Simulation summary

- Li2Si3O7 (space group Pbcm), +0.8% uniaxial strain along [100]: DD-r2SCANH computed direct band gap 9.884 eV
- intermetallic CdLaAu2Zn2 (space group P-3m1, #164), +2.25% axial strain along [11-20] at fixed cross-section: DFT-HSE06 computed band-gap energy 0.0 eV
- cobalt titanium rhodium selenide CoTiRhSe4 (space group Cm, #8): DFT-r2SCAN magnetization M 0.3 μ_B/atom
- Nb4AlGeC2 (space group P-6m2): DFT-HSE06 computed band-gap energy 0.0 eV
- intermetallic LuAu2 (space group P6/mmm, #191), +1.2% uniaxial strain parallel to [0001]: OFR2 computed band-gap energy 0.0 eV
- ordered InTe0.5Se0.5 (space group Ima2, #46): PET-MAD-S 1.6 (machine-learned potential) average volume per atom 31 Å^3/atom
- Ba3SiS4O (space group R3m, #160), P = 1.5 GPa: DFT-HSE06 unit cell dimension a 9.177 angstrom, unit-cell parameter c 10.03 angstrom, density 3.980 g/cm3, average nearest-neighbour interatomic distance 2.325 angstrom, smallest first-neighbour distance of sulfur 2.118 angstrom, longest S bond length in the first coordination shell 3.510 angstrom
- ordered Hg0.5Zn0.5Se (space group Cm, #8), +0.75% uniaxial strain parallel to [11-20]: DFT-PBEsol (remark: doubtful: it relaxed to a cell whose proportions differ from the given one's by over 8%) average volume per atom 26 Å^3/atom
- Cd2BeS2Se (space group Imm2): DFT-PBEsol conduction-band effective mass 0.16 m0
- rosiaite (lead metaantimonate), under biaxial strain of -1.5% in the (0001) plane: LAK computed direct band gap 3.479 eV
- intermetallic Ti6IrBi (space group Pm-3, #200), P = 3 GPa: r2SCAN+SOC near-Fermi-level density of states (DOS, window half-width ≈ 0.2 eV) 0.985 states/eV per atom
- CoMn7 (space group Fm-3m): DFT-PBEsol (remark: not the ground state; doubtful) bulk modulus B_0 310 GPa
- Sn2S3Se (space group C2/m): DFT (LDA) computed band-gap energy 0.8 eV
- intermetallic UV2 (space group P6/mmm, #191): DFT-HSE06 near-Fermi-level density of states (DOS, window half-width ≈ 0.2 eV) 1.034 states/eV per atom, average v_F 3.684 10⁵ m/s
- V5S8 (pentavanadium octasulfide) (space group C2/m, #12): PBEsol+DMFT maximum long-time d-shell magnetic moment in the paramagnetic phase 2.089 Bohr magnetons, instantaneous d-shell moment (maximum over sites) 2.479 Bohr magnetons, quasiparticle mass enhancement 2.352
- intermetallic RuSn8 (space group P-62m, #189): PET-OMat-S (machine-learned potential) elastic stiffness c44 16.10 GPa, Poisson's ratio ν_H in the Hill approximation 0.428
- C6H6S6 (space group P2_1/c, #14), P = 3 GPa: r2SCAN+D3(BJ) (remark: doubtful) directionally averaged hole effective mass (harmonic mean) 3.660 m0
- hafnium zirconium niobium sulfide Hf2Zr2NbS10 (space group P3m1, #156), P = 1 GPa: HSE06+D3(BJ) computed band-gap energy 0.0 eV
- samarium nickel zinc oxide Sm2NiZnO6 (space group C2/m, #12): PBEsol+SOC near-Fermi-level density of states (DOS, window half-width ≈ 0.2 eV) 1.335 states/eV per atom, highest spin moment of any atom 4.960 Bohr magnetons, largest magnitude of the atomic orbital moment μ_L 1.909 Bohr magnetons
- LaHg2Tl (space group Fm-3m): DFT-PBEsol computed band-gap energy 0.0 eV
- intermetallic TaNbAgCo3 (space group R3m, #160): DFT-r2SCAN (remark: doubtful: the cells may be in different spin or electronic states, so their differences needn't come from the stated change) average volume per atom 14 Å^3/atom
- strontium phosphide SrP (space group Fm-3m, #225): DFT-PBEsol average volume per atom 29 Å^3/atom; vs observed: SrP (P-62m): volume 28.14 Å³/atom (diffraction)
- HfSn3S4Se2Te2 (space group Cm, #8), under biaxial strain of -2.4% in the (001) plane: HSE06+D3(BJ) computed band-gap energy 0.0 eV
- moganite (silica), +3% uniaxial strain parallel to [100]: GLLB-SC conduction-band effective mass 0.55 m0; vs observed: SiO2 (amorphous): electron mass 0.5 m_e (film, tunnelling effective mass, thermally grown thin oxide, Fowler-Nordheim tunnelling)